Simulation summary

1. Hg$_3$Cs$_2$I$_8$ (space group Cm): PBE (remark: it relaxed far from the starting structure) length of lattice vector a 7.676 Å, unit-cell edge length b 22.780 Å, length of lattice vector c 8.316 Å, β 109.74 °
2. zircon-type holmium orthovanadate: r²SCAN+D3 length of lattice vector a 7.069 Å, length of lattice vector c 6.239 Å [experiment: a = 7.06, c = 6.25 Å (diffraction)]
3. β-manganese monoboride: rVV10 length of lattice vector a 5.450 Å, unit-cell edge length b 2.984 Å, length of lattice vector c 4.113 Å [experiment: a = 5.56, b = 2.977, c = 4.145 Å (diffraction, on the paper's own axes)]
4. Cd4As2I3 (space group Pa-3): LAK length of lattice vector a 13.444 Å [experiment: a = 12.993 Å (single crystal, X-ray diffraction)]
5. Na2SiO3 (space group Cmc21): HSE06 length of lattice vector a 10.530 Å, unit-cell edge length b 6.089 Å, length of lattice vector c 4.819 Å [experiment: a = 10.43, b = 6.02, c = 4.81 Å (diffraction, on the paper's own axes)]
6. MnNb2O6 (space group Pbcn): BLYP length of lattice vector a 14.561 Å, unit-cell edge length b 5.904 Å, length of lattice vector c 5.155 Å [experiment: a = 14.424, b = 5.761, c = 5.084 Å (diffraction, on the paper's own axes)]
7. beta-sodium ferrite: MS2 length of lattice vector a 5.667 Å, unit-cell edge length b 7.037 Å, length of lattice vector c 5.384 Å [experiment: a = 5.672, b = 7.136, c = 5.377 Å (diffraction, on the paper's own axes)]
8. Nb$_2$Tl$_4$S$_{11}$ (space group P$\bar{1}$): optB88-vdW length of lattice vector a 7.866 Å, unit-cell edge length b 8.903 Å, length of lattice vector c 13.353 Å, unit-cell parameter α 72.40 °, β 88.88 °, angle between the a and b axes 85.99 °